Calculated properties

The (10-10) face of Mo₄NbRu₂Ti (R-3m) (3.8 Å thick) was studied in HSE06, where its average DOS within approximately ±0.2 eV of the Fermi level equals 0.542 states/eV per atom.

ScIn2Ga2N5 (Cm) was studied in HSE06, where its a equals 11.10 Å, its length of lattice vector b equals 3.360 Å, its c-axis lattice parameter equals 8.285 Å, its mass density equals 5.954 g cm⁻³, its nearest-neighbor distance averaged over all atoms equals 2.017 Å and its lattice parameter β (conventional cell) equals 119.1 deg.

Within TM, A15 IrNb₃ is found to have an average DOS within approximately ±0.4 eV of the Fermi level of 0.745 states/eV per atom.

A neutral Cd interstitial in Cd2SSe (I41/amd) (32-atom cell, from the pure elements) was studied in MS2 (remark: doubtful: it includes the strain energy of another functional's geometry), where its defect formation energy equals 1.80 eV.

Within HSE06, the (010) face of ordered InAs₀.₄Sb₀.₆ (Cm) (4.5 Å thick) is found to have a conduction band minimum below the vacuum level of 3.50 eV.

The (010) surface of In3Al2As4Sb (Imm2) (8.5 Å film) was studied in HSE06, where its surface energy equals 0.59 J m-2.

The (11-20) face of BaO₆RhTe (P312) (10.5 Å thick) was studied in r2SCAN, where its ionization energy equals 5.87 eV.

Within PET-OMat-S (machine-learned potential), the (001) face of Al₃Nb₂ (C2/m) (14.3 Å thick) is found to have a surface energy of 2.50 J m-2.

Br₆Mg₂V (C2/m) was studied in LDA (remark: doubtful: differences from other cells or methods may come from unequal k-meshes, smearings or other settings), where its electron band mass equals 1.57 mₑ.

Within r2SCAN, Ru replacing Cd (Ru(Cd)) in zinc-blende cadmium telluride (on 1 of 16 sublattice sites) is found to have an a of 6.522 Å, a mean dopant–neighbour distance over the 4 closest atoms of 2.631 Å and a relative change in mean atomic volume of -1.597 %.

A neutral Al-on-Ga antisite (site 2 of 2) in Ir4Ga3Al (P4/mmm) (32-atom cell, from the pure elements) was studied in vdW-DF-cx (remark: doubtful: it includes the strain energy of another functional's geometry), where its defect formation energy equals -1.13 eV.

Within HSE06+D3(BJ), Cl replacing S (Cl(S)) (3-fold site) in S₂Sb₂Se (C2/m) (on 1 of 12 sublattice sites) is found to have a calculated width of the largest electronic gap close to EF of 1.347 eV and a calculated HOMO-LUMO gap of 0.000 eV. As measured, S2Sb2Se (alloy, Pnma) has a band gap of 1.42 eV (film, optical transmission).

AgAsKRb (P2₁/m) was studied in PBEsol, where its electron band mass equals 0.29 mₑ.

A neutral Ag monovacancy (V(Ag)) (next to 6 Ag, 2 Au and 4 Pt) in Ag₂AuPt (Pmm2) (supercell size: 32 atoms) was studied in LDA, where its average DOS within approximately ±0.4 eV of the Fermi level equals 0.424 states/eV per atom.

Within r2SCAN+SOC, the (10-10) face of PRuTi (P-62m) (5.4 Å thick) is found to have a calculated VBM–CBM gap of 0.00 eV. As measured, bulk PRuTi (C22 (Fe2P type), P-62m) has a band gap of 0 eV (a metal, no gap).

cesium hydride (P-6m2) was studied in WC, where its calculated width of the largest electronic gap close to EF equals 2.523 eV and its calculated HOMO-LUMO gap equals 2.523 eV. Measurements on CsH (Fm-3m) find a band gap of 4.4 eV (at zero pressure).

AgAl₃Ni (R3m) was studied in MACE-MPA-0 (machine-learned potential), where its bulk modulus equals 95 GPa.

Within r2SCAN+rVV10, the (110) surface of Ba2Zr3O8 (C2/m) (17.2 Å film) is found to have a surface energy of 1.03 J m-2.

Within PBEsol, a (110)-oriented slab of Al₄Mn (approx. thickness: 9 Å, orientation: {210} (parent cubic basis), substitution: In for outermost Al) is found to have a nearest-neighbor distance averaged over all atoms of 2.641 Å, a thickness between the outermost atoms of 8.856 Å and a nearest-neighbour separation between a substitutional atom and the host film of 2.855 Å.

Within HSE06, AuLa₃Rh (Cmcm) (remark: doubtful: it includes the strain energy of another functional's geometry) is found to have an E_f of -0.73 eV per atom.

The (11-20) surface of Li6AsSb (P-6m2) (4.5 Å film) was studied in mBEEF, where its conduction band minimum below the vacuum level equals 2.28 eV.

Within HSE06, S substituting for O (next to 2 Ta) in Ba2FeTaO6 (P4/mmm) (1 in 24) (remark: not the ground state; doubtful) is found to have a net spin magnetization integrated over the cell of 20 Bohr magnetons.

The (100) face of As₂CoCr (Pmn2₁) (6.9 Å thick) was studied in rMS-RPBEl (remark: doubtful: it includes the strain energy of another functional's geometry), where its surface energy equals 1.23 J m-2.

Cl substituting for Se in Sc4BiTe2Se (P2/m) (1 in 4) was studied in r2SCAN, where its ΔE_sub equals 1.22 eV.